How well do first-principles methods describe CsInCl3 (I4/m)?

Band gap. Calculations give 3.42 eV with r²SCAN0, on the r²SCAN+rVV10 structure, 1.75 eV with vdW-DF3-opt2, 2.88 eV with r²SCANh, 2.16 eV with r²SCAN+D3, 1.73 eV with DFT-PBEsol, 3.56 eV with G₀W₀@r²SCAN, plus r²SCAN's shift by spin-orbit coupling, on the r²SCAN+rVV10 structure, 2.28 eV with HLE17, on the r²SCAN+rVV10 structure, 1.47 eV with DFT (LDA), 2.98 eV with hybrid DFT (HSE06), 3.23 eV with PBE0, on the r²SCAN+rVV10 structure, 3.68 eV with PBE0, 2.26 eV with DFT (r2SCAN), 2.56 eV with HSE06 with spin-orbit coupling, on the r²SCAN+rVV10 structure and 2.02 eV with DFT-PBE. Measurements give 3.0 eV (optical gap, charge-ordered distorted double perovskite, 300 K, optical absorbance) and 2.9 eV (optical gap, charge-ordered distorted double perovskite, 300 K, optical absorbance in diamond anvil cell).